## C₄H₈N₂O₂Se (No. 2), +3% [010] uniaxial strain
rVV10 results
average volume per atom: 9.7 Å³ per atom

## Pb (No. 139)
HSE06 results
average volume per atom: 30.9 Å³ per atom
measured: Pb (Fm-3m): volume = 30.33 Å³/atom (diffraction)

## BaB2O4 (R3c), -2% uniaxial strain along [0001]
PBEsol results
average volume per atom: 13.4 Å³ per atom
measured: unstrained BaB2O4 (R3c): volume = 13.85 Å³/atom (173 K, diffraction)

## HfTa2AlC4 (P-1)
PBEsol results
average volume per atom: 11.0 Å³ per atom

## CoRhCaP₂ (No. 119), biaxially strained by +1.5% in the (100) plane
PBEsol results
average volume per atom: 14.8 Å³ per atom

## GaAgP₂SeS₅ (No. 1)
rev-vdW-DF2 results
average volume per atom: 21.0 Å³ per atom

## C₂CdN₂ (No. 136)
MACE-MPA-0+D3(BJ) (machine-learned potential) results
average volume per atom: 19.0 Å³ per atom

## Pt₃Sc₂Ca (No. 123), +1.5% [001] uniaxial strain
r2SCAN results
average volume per atom: 19.0 Å³ per atom

## Co₄NbTa (No. 186), moments aligned ferromagnetically
PBEsol results
average volume per atom: 12.2 Å³ per atom

## Nb8Fe (Fmmm)
GFN1-xTB (tight binding) results
average volume per atom: 17.8 Å³ per atom

## Sn₈PdAgNi₄ (No. 12), biaxially strained by -3% in the (001) plane
MACE-MPA-0 (machine-learned potential) results
average volume per atom: 19.7 Å³ per atom

## Pd₃Fe (No. 59), all spins aligned parallel
LDA results
average volume per atom: 13.5 Å³ per atom

## CuBa₂O₃ (No. 71)
PBEsol results
average volume per atom: 16.6 Å³ per atom

## Sn₃TiSSe₇ (No. 156), under 3 GPa
HSE06+D3(BJ) results
average volume per atom: 21.9 Å³ per atom

## TlC4O2F2 (P-1)
PBEsol results
average volume per atom: 13.7 Å³ per atom
measured: volume = 13.59 Å³/atom (293 K, diffraction)

## B2 FeSi, -1% [001] uniaxial strain
r2SCAN results
average volume per atom: 10.1 Å³ per atom